DFT results

We ran DFT-PBE on marcasite-type RuSb2 and found that its density is 8.728 g/cm3, its mean nearest-neighbour distance is 2.652 Å, its unit-cell parameter a is 6.023 Å, its b is 6.749 Å, its c-axis length is 3.226 Å and its mean distance d_avg of the 4 nearest atoms from the Sb site is 2.733 Å. Measurements on it find a density of 9.18 g/cm³ (loellingite, 298 K) and a = 5.951, b = 6.674, c = 3.179 Å (diffraction, on the paper's own axes).